{"compound": "tephroite (Mn2SiO4)", "method": "r2SCANh", "atomic volume [Å3/atom]": 11.5, "measured": "volume = 11.62 Å³/atom (diffraction)"}
{"compound": "ScAlO3 perovskite", "space_group": "Pnma", "method": "BEEF-vdW", "calculated energy band gap [eV]": 4.66}
{"compound": "LaFe4Sb12", "space_group": "Im-3", "method": "HSE06+D3", "remark": "in its own antiferromagnetic order", "net magnetization [μB/atom]": 0.00}
{"compound": "spinel FeV2O4", "method": "r2SCAN meta-GGA", "compression modulus [GPa]": 203}
{"compound": "MgB4", "space_group": "Pnma", "method": "PBE0", "calculated minimum direct band gap [eV]": 1.75}
{"compound": "M-type hexaferrite BaFe12O19", "method": "PBE+U", "remark": "the highest of several in any direction", "ωLO(Γ) [cm^-1]": 640}
{"compound": "Ru2Si3", "space_group": "Pbcn", "method": "r2SCAN-L", "atomic volume [Å3/atom]": 13.9, "measured": "volume = 13.45 Å³/atom (diffraction)"}
{"compound": "rhombohedral Bi", "method": "r2SCAN+D4", "a-axis length [angstrom]": 4.521, "cell length c [angstrom]": 12.180, "measured": "a = 4.545 Å (powder XRD)"}
{"compound": "KZn4(BO3)3", "space_group": "P2/c", "method": "rVV10", "formation energy from the elements [eV/atom]": -2.06}
{"compound": "NaMnF3", "space_group": "Pnma", "method": "HSEsol", "formation energy from the elements [eV/atom]": -2.90}
{"compound": "Mn3O4", "space_group": "I41/amd", "method": "r2SCAN+U", "remark": "in its own antiferromagnetic order", "net magnetization [μB/atom]": 0.00, "measured": "saturation moment per atom = 0.267 μB (in a field of 10 kOe)"}
{"compound": "calcite-type FeBO3", "method": "r2SCAN+rVV10", "μ_spin(Fe) [μ_B]": 3.93, "measured": "ordered moment = 4.7 μB (for Fe, 77 K)"}